Calculated properties

crystal, space group, theory, remark, ΔEf [eV per atom], expt.
RbCuInN₂, "P4̄m2, #115", DFT-PBEsol, doubtful: it includes the strain energy of another functional's geometry, 0.4, -
BaZrSe3, P63/mmc, DFT-PBEsol, -, -1.6, -
NbVWS₈, "Cm, #8", DFT-PBEsol, -, -0.4, -
Ag₂BiSn, "P6̄m2, #187", DFT (LDA), -, 0.2, -
Cd6S3SeTe2, P3m1, PET-OMAD-S (machine-learned potential), -, -0.5, -
Au₄InGa, "C2, #5", r²SCAN+rVV10, doubtful: it includes the strain energy of another functional's geometry, -0.1, -
LiP₂VSe₆, "C2, #5", MACE-MPA-0 (machine-learned potential), doubtful: it includes the strain energy of another functional's geometry, -0.4, -
Pd6MnO8, Fm-3m, DFT-PBE, doubtful, -0.4, -
monoclinic KO₃Cl, -, DFT-PBEsol, -, -0.9, "formation enthalpy = -397.7 kJ/mol (298.15 K, National Bureau of Standards evaluation of thermochemical measurements)"
rutile HfO₂, -, DFT-PBEsol, -, -3.6, HfO2 (phase not stated): formation enthalpy = -1110 kJ/mol
MoCuCo₂, "P4/mmm, #123", DFT-PBEsol, -, 0.2, -
NiSi₂, "Fm3̄m, #225", DFT (r2SCAN), -, -0.4, formation enthalpy = -20.7 kcal/mol (CaF2 type)
In₄TeSe₂S, "R3m, #160", DFT (LDA), -, -0.4, -
Co₂ZrSi₂, "I4/mmm, #139", PET-OMat-S (machine-learned potential), -, -0.8, -
TiSi₄C₅, "Imm2, #44", DFT-PBEsol, -, -0.2, -
AgInTe₂, "P4/mmm, #123", DFT (r2SCAN), doubtful: it includes the strain energy of another functional's geometry, -0.2, "AgInTe2 (I-42d): formation enthalpy = -0.2982 eV/atom (powder, 298 K, solid-state EMF at 420-489 K)"